Calculated properties

We ran PBEsol on W (Im-3m) and found that its Poisson's ratio (Hill average) is 0.293, its longitudinal speed of sound in a polycrystal is 5.251 km/s, its transverse speed of sound in a polycrystal is 2.843 km/s and its elastic Debye temperature is 377.1 K. In experiments on it, the Poisson's ratio is 0.28 (polycrystal, 295 K), the longitudinal speed of sound is 5.22 km/s (ultrasonic), the transverse speed of sound is 2.89 km/s (ultrasonic) and the Debye temperature is 310 K (bcc, mean value). We ran r2SCAN on Cu (copper) and found that its Poisson's ratio (Hill average) is 0.343, its longitudinal speed of sound in a polycrystal is 5.095 km/s, its transverse speed of sound in a polycrystal is 2.492 km/s and its elastic Debye temperature is 369.8 K. In experiments on it, the Poisson's ratio is 0.34 (fcc, 298 K), the longitudinal speed of sound is 4.76 km/s (293 K, ultrasonic), the transverse speed of sound is 2.26 km/s (293 K, isotropic solid) and the Debye temperature is 310 K (fcc, X-ray diffraction).